{"formula": "Gd3NCl6", "sg": "P-1", "xc": "r2SCAN+rVV10", "volume [Å³ per atom]": 24.4}
{"formula": "tetragonal Cu1 Ni4 O5", "sg": "I4/m", "xc": "r2SCAN+U", "volume [Å³ per atom]": 9.2}
{"formula": "trigonal Ag3 Na1 Te2", "sg": "P321", "xc": "r2SCAN+rVV10", "volume [Å³ per atom]": 26.6}
{"formula": "tetragonal Al2 Fe2 Rh1", "sg": "I4/mmm", "xc": "r²SCAN", "volume [Å³ per atom]": 12.7}
{"formula": "cubic Cl6 Cs2 Mn1", "sg": "Fm-3m", "xc": "GGA-PBE", "volume [Å³ per atom]": 32.4}
{"formula": "cubic Pb1 Sn3 Te4", "sg": "Pm-3m", "xc": "r2SCAN+rVV10", "volume [Å³ per atom]": 32.4}
{"formula": "orthorhombic Hg4 Rb1", "sg": "Cmmm", "xc": "r²SCAN", "volume [Å³ per atom]": 34.1}
{"formula": "tetragonal Cu3 Ni1 S4", "sg": "I-42m", "xc": "r²SCAN", "volume [Å³ per atom]": 17.1}
{"formula": "monoclinic Be1 Ni2 Si1", "sg": "P21", "xc": "GGA-PBEsol", "volume [Å³ per atom]": 10.0}
{"formula": "tetragonal C1 La1 Mo4 N4", "sg": "P4/mmm", "case": "NSP calculation", "xc": "r²SCAN", "volume [Å³ per atom]": 12.6}
{"formula": "monoclinic Zn(OH)2·H2O", "sg": "P21", "xc": "r2SCAN+rVV10", "volume [Å³ per atom]": 7.3}
{"formula": "tetragonal Lu1 Pb2", "sg": "I4/mmm", "case": "NSP calculation", "xc": "r²SCAN", "volume [Å³ per atom]": 27.9, "experimental value": "Lu1 Pb2 (I4/mmm): volume = 30.03 Å³/atom (diffraction)"}